Calculated properties

Ti2WPd in Fm-3m, (331) surface plane; r²SCAN; work function φ 4.18 eV
Zr3SnC in Cmcm, (011) surface; r²SCAN; γ_surf 1.72 J/m2
HgGaSbTe in R3m, (11-20) surface; r²SCAN; ionization potential 4.91 eV
Ti3V2O9 in C2/c; r²SCAN+U, at 300 K with vibrations; mean atomic volume at T = 300 K including lattice vibrations from r2SCAN with a Hubbard U correction 10.49 A^3/atom
Ta5As4 in I4/m; r²SCAN+rVV10; heat of formation -0.61 eV per atom
Ag2MgSiTe4 in I-4; r²SCAN; heat of formation -0.34 eV per atom
CaCoF6 in R-3; r²SCAN+U+rVV10 (remark: the magnetic order is undecided); maximum local magnetic moment 0.89 Bohr magnetons; saturation magnetization 0.12 T; energy of the lowest non-ferromagnetic order relative to the ferromagnetic state 0.0 meV per magnetic atom
Ni3Sn-type LaAl3 in P63/mmc; r²SCAN; heat of formation -0.48 eV per atom [measured: formation enthalpy -176 kJ/mol (powder, direct calorimetry)]
LaSeI in R-3m; r²SCAN; volumetric mass density 4.86 g/cm^3; signed distance to the hull of all other phases (positive above) 5 meV/atom; E_coh per atom 4.66 eV per atom
Y4CuI5 in C2/m; r²SCAN; MFP below which phonons contribute 50% of κ_lat at 300 K (r²SCAN, BTE) 11.5 nm; r2SCAN BTE 4ph share of heat-carrying phonon scattering at T = 300 K 7.9 %
ScHf3N4 in Pm-3m; r²SCAN; volumetric mass density 11.49 g/cm^3; signed distance to the hull of all other phases (positive above) 7 meV/atom; E_coh per atom 7.29 eV per atom; DOS at EF 0.26 per eV per atom
Li5AsSe4Br2 in Amm2; r²SCAN with independent particles and HSE06's gap, at 589 nm; optical birefringence at λ = 589 nm (provided ħω is below the direct bandgap) 0.121; index of refraction at λ = 589 nm (if hν is below the direct bandgap) 2.37
ScTiNi2Sn2 in R3m; the Boltzmann equation for a metal (r²SCAN, scaled by Ziman's formula, with PBEsol's spin-orbit correction); phonon-limited resistivity at 77 K from the Ziman formula (r2SCAN, including any spin-orbit correction) 6.69 μΩ·cm
Zn3Mn9O16 in P-4m2; r²SCAN+rVV10 (remark: the magnetic order is undecided); net magnetization 0.18 Bohr magnetons per atom
β-W-type Nb3In; G0W0@r²SCAN; G0W0 quasiparticle lifetime of electrons 2 eV above the Fermi level 5.9 fs; G0W0 electron inelastic mean free path at 2 eV 3.3 nm; G0W0 electron inelastic mean free path at 5 eV 0.6 nm; G0W0 hole lifetime at 2 eV 3.6 fs; hot-hole inelastic mean free path λh at 2 eV from one-shot GW 0.86 nm
MgHg4Te5 in R3m; HSE (remark: without spin-orbit coupling); calculated Eg 0.31 eV
Co2Al3 in P-3m1; r²SCAN; bulk modulus B0 125 GPa
Ti8O2N3 in C2/m; r²SCAN; volumetric mass density 5.10 g/cm^3; signed distance to the hull of all other phases (positive above) 73 meV/atom; E_coh per atom 6.22 eV per atom; DOS at EF 0.57 per eV per atom
Ge(NH2)2F2 in C2/m; r²SCAN+D4; volumetric mass density 3.26 g/cm^3; signed distance to the hull of all other phases (positive above) -15 meV/atom
Y2ZrN3 in I4/mmm; r²SCAN; V/N 13.7 A^3/atom
Sr2PbO4-type Cd2SnO4; HSE06, on the structure from r²SCAN; HSE06 electronic dielectric constant 4.36
YNiCuSi2 in I-4m2; r²SCAN; V/N 15.2 A^3/atom
CeSnPN in R-3m; r²SCAN+rVV10; shear modulus 33 GPa; Young's modulus (Y) 84 GPa
AgIn5Se8 in P-42m, temperature: 300; Boltzmann equation in PET-MAD, on a structure that the potential relaxed and DFT didn't; Tr(κL)/3 at 300 K (BTE, ML interatomic potential) 1.96 W/(m·K); lattice contribution to the thermal conductivity at 300 K, maximum over all directions (Boltzmann transport, machine-learnt potential) 2.43 W/(m·K); lowest directional lattice thermal conductivity at 300 K from the Boltzmann transport equation with a machine-learning interatomic potential 1.02 W/(m·K); max-to-min anisotropy ratio of the phonon thermal conductivity at 300 K from BTE calculations with a machine-learned force field 2.38; direction-averaged LTC in the isotopically pure limit at 300 K (MLP-based phonon BTE) 1.98 W/(m·K); average phonon linewidth as a percentage of frequency at 300 K from a BTE calculation with a machine learning potential (MLP) 2.23 %